Calculations on CuCoIn2Se5 in Pm with r2SCAN+rVV10 yield an E_form of -0.45 eV per atom.
With r2SCAN+U, we obtain for MgV₂O₄ in I4₁/a an E_form of -2.70 eV per atom.
Calculations on Nd₂Cu₂O₅ in P4₂/m with r2SCAN+U yield a B0 of 151 GPa.
With DFT-r2SCAN, we obtain for Mn₃Ni₂Be₂₀Al₅ in C2 an E_form of -0.25 eV per atom.
Calculations on Cs₇(CN)Cl₆ in P1 with DFT-r2SCAN yield a net spin moment of 0.00 μB per atom.
Calculations on HfMnZn₂ in P2₁/m with DFT-r2SCAN yield a volume per atom of 15.7 Å³ per atom.
Calculations on Ba2Ni2PdO5 in I-4m2 with DFT-r2SCAN yield a calculated E_gap of 1.00 eV.
With DFT-r2SCAN, we obtain for Co₄Si₃ in P2₁ a ρ_calc of 7.14 g/cm^3, a decomposition energy (negative if stable) of 30 meV/atom, an atomisation energy per atom of 5.08 eV per atom and a DOS at the Fermi level of 0.27 per eV per atom.
With DFT-r2SCAN, we obtain for LiLaSe₂ (0001) in R3̄m an ionization energy of 5.20 eV.
Calculations on Li₄Pt₉H₂₇ in P3̄m1 with DFT-r2SCAN yield a net spin moment of 0.00 μB per atom.
Calculations on Cu₃VS₃ in R3c with r2SCAN+rVV10 yield a ρ_calc of 4.86 g/cm^3, a decomposition energy (negative if stable) of 93 meV/atom, an atomisation energy per atom of 4.37 eV per atom and a DOS at the Fermi level of 0.29 per eV per atom.
Calculations on BaZrNbSe₅ in C2/m with DFT-r2SCAN yield an E_form of -1.47 eV per atom.
Calculations on Cu₂Cd₃O₅ in C2/c with spin-polarised G0W0 from HSE06 yield a HSE06+G0W0 offset of the lowest empty d level above the conduction band minimum of 1.76 eV.
Calculations on Sc₂S₃ in R3̄ with DFT-HSE06 yield a calculated minimum vertical gap between the valence and conduction bands of 2.84 eV. As measured, Sc2S3 (Fddd) has a band gap of 2.53 eV (powder, diffuse reflection spectroscopy).
Calculations on Zr₈CoPd₆Au₂Pb₈ in P4̄2m with DFT-PBEsol yield a calculated E_gap of 0.00 eV.
Calculations on AuGeSe₃ in Pbcn with r2SCAN+rVV10 yield a net spin moment of 0.00 μB per atom.